Simulation summary

Within PBEsol, rubidium tetrafluoroferrate(III) (space group P4/mmm) (+1% biaxial strain in the (001) plane) (remark: doubtful: the result may have an error that comes from the set-up or the analysis) is found to have a largest local spin magnetic moment μ_spin of 3.748 Bohr magnetons.
Within HSEsol, WReSe₄ (space group P-6m2) is found to have a largest local spin magnetic moment μ_spin of 0.761 Bohr magnetons.
Within r2SCAN, Na₄Ni₂O₅ (space group Fddd) is found to have a largest local spin magnetic moment μ_spin of 0.700 Bohr magnetons.
Within PBEsol, Sc2FeSe4 (space group Fd-3m) is found to have a largest local spin magnetic moment μ_spin of 3.254 Bohr magnetons.
Within PBEsol, CoMnV2O7 (space group C2) (-3% uniaxial strain along [010]) is found to have a largest local spin magnetic moment μ_spin of 3.510 Bohr magnetons, an energy difference ΔE with respect to the unstrained lattice of 2.377 meV/atom and a uniaxial stress σ (positive in tension) of -2.130 GPa.
Within MS2, manganese metagermanate ilmenite is found to have a largest local spin magnetic moment μ_spin of 4.498 Bohr magnetons. In experiments on it, the ordered moment is 4.6 μB (for Mn, 4.2 K, time-of-flight neutron powder diffraction).
TlBiCr₂O₆ (space group Pmm2) was studied in HSE06, where its largest local spin magnetic moment μ_spin equals 2.112 Bohr magnetons.
Within PBEsol, Li₃SbNi₂O₆ (space group C2/m) (C2/m order with 56% unlike pairs) is found to have a largest local spin magnetic moment μ_spin of 1.553 Bohr magnetons. When Li3SbNi2O6 (C2/m) is measured, the ordered moment is 1.62 μB (for Ni, low-temperature neutron powder diffraction).
CsRbMnO₂ (space group P2₁2₁2₁) was studied in PBE+U, where its largest local spin magnetic moment μ_spin equals 4.430 Bohr magnetons.
Within PBE, VInO3 (space group R3c) (remark: doubtful) is found to have a largest local spin magnetic moment μ_spin of 1.830 Bohr magnetons.
Within LDA, O3-NaCrO2 (space group R-3m) (-1% uniaxial strain along [1-100]) (remark: not the ground state) is found to have a largest local spin magnetic moment μ_spin of 2.997 Bohr magnetons, an energy difference ΔE with respect to the unstrained lattice of 0.879 meV/atom and a uniaxial stress σ (positive in tension) of -2.899 GPa.
Within PBEsol, RbFeBr₄ (space group P4/mmm) (remark: doubtful) is found to have a largest local spin magnetic moment μ_spin of 3.502 Bohr magnetons.